Calculations on cooperite (PtS) (at 10 GPa) with PET-OMAD-S (machine-learned potential) yield a B0 of 186 GPa.
Calculations on NaHg2 (space group Fd-3m) with PBEsol yield a B0 of 32 GPa.
With PBEsol, we obtain for KNaTe (space group P4/nmm) a B0 of 18 GPa.
Calculations on K4ZnAs2 (space group R-3m) with PET-OMAD-S (machine-learned potential) yield a B0 of 15 GPa.
In the lab, MgGeO3 (R-3) shows a bulk modulus of 187 GPa (ilmenite). Calculations on ilmenite-type MgGeO3 with PBEsol yield a B0 of 178 GPa.
Calculations on half-Heusler MgCuBi with PET-OMAD-S (machine-learned potential) yield a B0 of 59 GPa.
As measured, RbCl (Fm-3m) has a bulk modulus of 16 GPa (cubic, polycrystal, 293 K). Calculations on rock-salt RbCl with PET-OMAD-S (machine-learned potential) yield a B0 of 16 GPa.
In experiments on CaSe (Fm-3m) at ambient pressure, the bulk modulus is 51 GPa. Calculations on B1 CaSe (at 1.5 GPa) with PBEsol yield a B0 of 59 GPa.
Calculations on ordered Al0.75Ga0.25P (space group P-43m) with PET-OMAD-S (machine-learned potential) yield a B0 of 82 GPa.
With PBEsol, we obtain for CaF2-type PtGa2 a B0 of 130 GPa.
Calculations on L12 NbRh3 with PBE yield a B0 of 254 GPa.
When KI (Fm-3m) is measured, the bulk modulus is 12.7 GPa (4.2 K). With PET-OMAD-S (machine-learned potential), we obtain for rock-salt KI a B0 of 12 GPa.
Calculations on MoCoRhCu (space group I-4m2) with PBEsol yield a B0 of 260 GPa.
With PBEsol, we obtain for Ga2AlP3 (space group I-4m2) a B0 of 85 GPa.
Calculations on ordered SnTe0.5Se0.5 (space group P4/mmm) with PBEsol yield a B0 of 52 GPa.
With PBEsol, we obtain for B2 LaCd a B0 of 51 GPa.
In the lab, Pb (Fm-3m) shows a bulk modulus of 44 GPa (298 K). Calculations on face-centered cubic Pb with PBEsol yield a B0 of 47 GPa.
Calculations on ordered Cd0.5Zn0.5S0.5Se0.5 (space group P3m1) with PBEsol yield a B0 of 63 GPa.
Calculations on Be3ZnSe4 (space group P-43m) with PET-OMAD-S (machine-learned potential) yield a B0 of 72 GPa.
Calculations on Ta2TiC3 (space group Immm) with PBEsol yield a B0 of 319 GPa.
Calculations on Ca2MgC3N6 (space group C2/m) with PBEsol yield a B0 of 83 GPa.
Calculations on LiPdAl2 (space group Fm-3m) with PET-OMAD-S (machine-learned potential) yield a B0 of 103 GPa.
With PBEsol, we obtain for Ga3AlAs4 (space group R3m) a B0 of 70 GPa.
Calculations on TiPtSi (space group F-43m) with PET-OMAD-S (machine-learned potential) yield a B0 of 179 GPa.
As measured, CsCl (Pm-3m) at ambient pressure has a bulk modulus of 17.4 GPa (shock wave). With PET-OMAD-S (machine-learned potential), we obtain for B2 CsCl (at 4.5 GPa) a B0 of 40 GPa.
In the lab, Mg2Ge (Fm-3m) shows a bulk modulus of 54.6 GPa (single crystal, from measured single-crystal elastic constants). Calculations on antifluorite Mg2Ge (space group Fm-3m) with PBEsol yield a B0 of 53 GPa.
With LDA, we obtain for NaInO2 (space group R-3m) a B0 of 110 GPa.
Calculations on ZrSiC2 (space group P3m1) with PET-OMat-S (machine-learned potential) yield a B0 of 161 GPa.
Experiment gives CuZn (Pm-3m) a bulk modulus of 116 GPa. With PBEsol, we obtain for beta-brass (CuZn) a B0 of 140 GPa.
Calculations on CdZn2SSe2 (space group I-4m2) with PBEsol yield a B0 of 64 GPa.
Experiment gives CaF2 (Fm-3m) at ambient pressure a bulk modulus of 86.3 GPa (isothermal). With PET-OMAD-S (machine-learned potential), we obtain for α-CaF2 (at 4 GPa) a B0 of 108 GPa.
Calculations on beta-CoGa (on the lattice of CoAl) with MACE-MPA-0 (machine-learned potential) yield a B0 of 215 GPa.